Calculations on LiCoF4 [Cmmm] with PBEsol (remark: not the ground state) yield a V/N of 10.5 Å³/atom. Measurements on LiCoF4 (P21/c) find a volume of 10.61 Å³/atom (diffraction).

Calculations on MnCo2Fe9 [P4/mmm] with r²SCAN (remark: doubtful: it relaxed to a cell whose proportions differ from the given one's by over 8%) yield a C44 of 48.77 GPa and a maximum atom-resolved spin moment of 3.441 μB.

With GW (G₀W₀@PBEsol), we obtain for rutile magnesium fluoride a calculated E_g^dir of 11.39 eV. Experimentally, it has a band gap of 12.4 eV (reflectance).

With PBEsol, we obtain for Li3VSe4 [Imm2] a DOS near E_F (about ±0.4 eV) of 0.193 states/eV per atom, a spin polarization near E_F of -15.54 % and a maximum atom-resolved spin moment of 0.581 μB.

With PBEsol, we obtain for Au4Ga3Pb3 [P3m1] a DOS near E_F (about ±0.2 eV) of 0.333 states/eV per atom.

With PBEsol+DMFT, we obtain for MAX-phase V2GaC (+2.4% equibiaxial strain in (10-10)) a largest persistent d-electron local moment in the paramagnet of 0.123 μB, an instantaneous d-shell moment (maximum over sites) of 1.803 μB and a quasiparticle mass enhancement of 1.224.

With WC, we obtain for SrSbS4 [P-1] a directional harmonic mean hole mass ⟨1/m_h*⟩⁻¹ of 0.910 m_0.

With PET-OMat-S (machine-learned potential), we obtain for Ca2LiGa3Al4 [P-4m2] a C44 of 33.31 GPa, a Poisson's ratio (Voigt–Reuss–Hill average) of 0.233, a speed of sound (longitudinal, polycrystalline) of 5.295 km s⁻¹, a polycrystalline transverse sound velocity of 3.126 km s⁻¹ and a Debye characteristic temperature from elastic data of 377.7 K.

With PBEsol, we obtain for Ga2S2Te [I41md] (remark: doubtful) a directional harmonic mean hole mass ⟨1/m_h*⟩⁻¹ of 0.491 m_0.

Calculations on Pd2Ni [I4/mmm] ((001)-layered antiferromagnetic order) with PBEsol yield a magnetic moment per atom of 0.00 μ_B/atom.

Calculations on MoRh8 [I4/mmm] (-3% equibiaxial strain in (001)) with r²SCAN yield a V/N of 13.5 Å³/atom.

With r²SCAN+SOC, we obtain for TaNbWMo [P4222] a V/N of 16.7 Å³/atom.

With HISS, we obtain for TiVS4 [P-3m1] a magnetic moment per atom of 0.17 μ_B/atom.

Calculations on PbCd2SeTe2 [Cm] with OFR2 (remark: doubtful: it includes the strain energy of another functional's geometry) yield an E_f of -0.42 eV atom⁻¹.

With WC, we obtain for Ga2AlP3 [Cm] (remark: doubtful) an electron effective mass of 0.28 m_0.

Calculations on CsIBr6 [R-3] with PET-MAD-S 1.6 (machine-learned potential) yield a C44 of 5.12 GPa, a Poisson's ratio (Voigt–Reuss–Hill average) of 0.272, a speed of sound (longitudinal, polycrystalline) of 1.985 km s⁻¹, a polycrystalline transverse sound velocity of 1.110 km s⁻¹ and a Debye characteristic temperature from elastic data of 110.5 K.

With HSE06, we obtain for orthorhombic barium disilicide [Pnma] a calculated band gap of 1.26 eV. As measured, BaSi2 (Pnma) has a band gap of 1.24 eV (diffuse reflectance).

With r²SCAN+D3(BJ), we obtain for AgSb2F12 [P-1] (+1.6% biaxial strain in the (001) plane) (remark: doubtful: the average over energy may be far from the value at the Fermi level itself, and can even change the other way) a DOS near E_F (about ±0.4 eV) of 0.208 states/eV per atom.

With r²SCAN+rVV10, we obtain for C10H10FeN4O10 [P-1] (remark: doubtful) an electron effective mass of 5.28 m_0.

With HSE06, we obtain for C14H24N2NiO15P4 [C2/c] a calculated band gap of 4.00 eV.

With PBEsol, we obtain for Mn5CoSn6 [Immm] a V/N of 17.7 Å³/atom.

Calculations on neptunium disilicide [C2/c] with HSE06 yield a DOS near E_F (about ±0.4 eV) of 0.492 states/eV per atom.

Calculations on Lu2Zr2O7 pyrochlore with PBEsol yield a V/N of 12.6 Å³/atom.

With TASK, we obtain for In2VAsO8 [I-4] (remark: doubtful) an electron effective mass of 3.16 m_0.

Calculations on AgGaO2 [Pna21] (+0.5% biaxial strain in the (100) plane) with PBEsol (remark: doubtful: the gap is so narrow that the bands may be inverted) yield a directional harmonic mean hole mass ⟨1/m_h*⟩⁻¹ of 3.299 m_0.

Calculations on Cs2Hg2Te3 [C2/m] with GW (G₀W₀@r²SCAN) yield a calculated band gap of 1.10 eV.

Calculations on Bi3InS6 [R3m] with PET-OMat-S+D3(BJ) (machine-learned potential) yield a V/N of 24.7 Å³/atom.

Calculations on BiTeS [C2/m] (+2% equibiaxial strain in (001)) with PBEsol yield a maximum distance from S to its first-shell neighbors of 3.126 Å.

With HSE06, we obtain for Sn3P2Se6 [P-3] a calculated band gap of 0.37 eV.

With LDA, we obtain for cadmium sulfide [P63mc] a calculated band gap of 1.19 eV. In the lab, CdS (phase not stated) shows a band gap of 2.4 eV (direct, bulk).

With r²SCAN, we obtain for Ni5CuAl4 [P4/mmm] a DOS near E_F (about ±0.2 eV) of 0.443 states/eV per atom.

With HSE06, we obtain for Rb3ErV2O8 [P-3m1] (on the lattice of K3ErV2O8) a calculated band gap of 5.03 eV.